{"formula": "Al2ZnO4 spinel", "sg": "Fd-3m", "xc": "r2SCAN meta-GGA", "atomic volume [Å3/atom]": 9.4, "observed": "volume = 9.44 Å³/atom (diffraction)"}